orthorhombic perovskite NdO3Sc by DFT-PBE → static permittivity 27.5 [experiment: static permittivity = 27 (polycrystal, 298 K)]
cubic perovskite BaIrO3 by revPBE+D3 → spin moment of Ir 0.00 μB
La3S4 in I-43d by optB86b-vdW → volume 23.4 Å³ per atom [experiment: volume = 23.76 Å³/atom (diffraction)]
PbBiO2Cl in Cmcm by BEEF-vdW → energy of formation -1.35 eV per atom
skutterudite IrSb3 by HSE06+D3 → calculated band gap 0.93 eV
CaSnO3 in Pnma by PBE+D3 → isotropic shear modulus 80.1 GPa, isotropic Young's modulus 204 GPa, isotropic Poisson's ratio 0.274, elastic constant C11 278 GPa, elastic constant C12 92.4 GPa, elastic constant C13 109 GPa [experiment: shear modulus = 88 GPa (powder, ultrasonic interferometry)]
CdCl2-type Cl2Ni by B3LYP (remark: it relaxed far from the starting structure) → calculated band gap 4.14 eV [experiment: band gap = 4.7 eV]
O13V6 in C2/m by MS2 → energy of formation -2.47 eV per atom [experiment: formation enthalpy = -4455 kJ/mol]
orthorhombic CuLiO4V by revPBE (remark: it relaxed far from the starting structure) → calculated least direct gap 0.74 eV [experiment: optical gap = 2.15 eV (single crystal, along b, ellipsometry on cooling)]
defect chalcopyrite Ga2S4Zn, r2SCAN-optimized structure by G0W0 from r2SCAN → calculated band gap 4.01 eV
D022 Al3Ta in I4/mmm by r2SCAN0 → lattice constant a 3.820 Å, lattice constant c 8.490 Å [experiment: a = 3.84, c = 8.56 Å (DO22)]
alpha-SSn by BLYP → lattice constant a 13.112 Å, lattice constant b 4.058 Å, lattice constant c 4.925 Å [experiment: a = 11.2, b = 3.987, c = 4.334 Å (diffraction, on the paper's own axes)]
KI in Fm-3m by revPBE+D3 → highest phonon at Γ with LO-TO splitting 140 cm⁻¹, LO phonon at Γ 140 cm⁻¹ [experiment: zone-centre LO phonon = 139 cm⁻¹ (cubic)]
L10 FePt in P4/mmm by BLYP → spin moment of Fe 3.00 μB, spin moment of Pt 0.38 μB [experiment: ordered moment = 2.8 μB (for Fe, by neutron diffraction, on a bulk sample)]
As2Na2OTi2 in I4/mmm by HSEsol → spin moment of Ti 0.52 μB
CoO3Ti in R-3 by DFT-PBEsol (remark: the same as without the splitting, since it is a metal in PBEsol) → highest phonon at Γ with LO-TO splitting 647 cm⁻¹
HLi in Fm-3m by DFT (r2SCAN) → energy of formation -0.47 eV per atom [experiment: formation enthalpy = -21.6 kcal/mol (rock-salt)]
S4Sc2Zn thiospinel by vdW-DF3-opt2 → volume 20.4 Å³ per atom
rhombohedral IKO3 by HSEsol → static permittivity 10.2 [experiment: IKO3 (P1): static permittivity = 10 (293 K, at 100 kHz)]
YbPO4 in I41/amd by DFT (LDA) → energy of formation -3.10 eV per atom [experiment: formation enthalpy = -1937 kJ/mol, or -3.346 eV/atom (powder, 298 K, oxide-melt drop solution calorimetry)]
β-alumina (Al11NaO17) by optB88-vdW → volume 10.8 Å³ per atom [experiment: volume = 10.53 Å³/atom (diffraction)]
orthorhombic S3Sb2 by HSEsol → lattice constant a 11.452 Å, lattice constant b 3.801 Å, lattice constant c 11.118 Å [experiment: a = 11.314, b = 3.837, c = 11.234 Å (X-ray diffraction, on the paper's own axes)]
layered perovskite O4RuSr2 by DFT (LDA) → bulk modulus 168 GPa
α-C2SiTi3 by DFT-PBEsol → energy of formation -0.92 eV per atom
CsGdHgSe3 in Cmcm by hybrid DFT (HSE06) → calculated band gap 2.35 eV [experiment: band gap = 2.53 eV (orthorhombic, single crystal, (001) face)]
Eu2O6S in C2/c by rVV10 → spin moment of Eu 6.02 μB, spin moment of O 0.22 μB
KEuSiS4 in P21 by optB86b-vdW → energy of formation -1.37 eV per atom
AsCV2 MAX phase by r2SCAN+D4 → net moment 0.00 μB per atom
monoclinic AlF6Na3 by OFR2 → energy of formation -3.10 eV per atom [experiment: formation enthalpy = -3318 kJ/mol, or -3.4389 eV/atom (cryolite, 298 K)]
δ-AsNaSe2 by DFT-PBEsol → volume 25.6 Å³ per atom [experiment: volume = 26.13 Å³/atom (diffraction)]
Ag2Mo2O7 in P-1 by r2SCANh → volume 13.3 Å³ per atom [experiment: volume = 13.36 Å³/atom (diffraction)]
Al2SiO4(OH)2 in Pnma by PBE0 → energy of formation -2.51 eV per atom